* SnPb2Si3Ge6 in P31m, Ga substituting for Pb, 1 in 6: r2SCAN a 7.109 Å, c 6.885 Å, average distance from the dopant site to its 4 nearest neighbors 2.429 Å, ΔV_atom/V_atom -2.539 %
* tantalum phosphide in I41md: r2SCAN a 3.323 Å, c 11.41 Å, ρ 11.17 g cm⁻³, mean nearest-neighbour distance 2.526 Å, shortest interatomic contact 2.526 Å [experiment: a = 3.318, c = 11.339 Å (295 K, powder X-ray diffraction), density = 11.1 g/cm³ (given as specific gravity)]
* corundum-type Ti2O3 in R-3c: PBEsol a 5.044 Å, c 13.89 Å [experiment: a = 5.172, c = 13.68 Å]
* CaSrSi in Pnma: PBEsol a 7.986 Å, cell length b 4.891 Å, c 9.024 Å, ρ 2.936 g cm⁻³, mean nearest-neighbour distance 3.087 Å, shortest interatomic contact 3.010 Å [experiment: a = 8.108, b = 4.944, c = 9.17 Å (diffraction, on the paper's own axes)]
* Ga3Ni2 in P-3m1: PBE a 4.076 Å, c 4.934 Å, ρ 7.641 g cm⁻³, mean nearest-neighbour distance 2.457 Å, shortest interatomic contact 2.455 Å [experiment: a = 4.054, c = 4.882 Å (β', trigonal or hexagonal)]
* hcp lead: PBE a 3.539 Å, c 5.844 Å, ρ 10.86 g cm⁻³, mean nearest-neighbour distance 3.539 Å, shortest interatomic contact 3.539 Å [experiment: a = 3.48, c = 5.59 Å (diffraction); Pb (fcc, Fm-3m): density = 11.4 g/cm³ (298 K)]
* SnGe2SeTe2 in P3m1, Sb substituting for Te (3-fold site), 1 in 8: PBE a 4.196 Å, c 11.07 Å, average distance from the dopant site to its 3 nearest neighbors 2.790 Å, ΔV_atom/V_atom -1.079 %
* Ga2In2K in I4/mmm: PBEsol a 4.608 Å, c 11.65 Å, ρ 5.479 g cm⁻³, mean nearest-neighbour distance 2.846 Å, shortest interatomic contact 2.536 Å
* Al3N2As in P3m1: PBEsol a 3.288 Å, c 8.742 Å, ρ 3.729 g cm⁻³, mean nearest-neighbour distance 1.991 Å, shortest interatomic contact 1.890 Å
* LiIO3 in P63: PBEsol a 5.404 Å, c 5.061 Å [experiment: a = 5.48, c = 5.17 Å (E2_3)]
* TaNb2P3 in P-6m2, Mn substituting for Nb, 1 in 8: PBE a 3.319 Å, c 9.922 Å, average distance from the dopant site to its 6 nearest neighbors 2.486 Å, ΔV_atom/V_atom -1.486 %
* fluorite-type cobalt disilicide in Fm-3m: LDA a 5.286 Å [experiment: a = 5.376 Å (fluorite type)]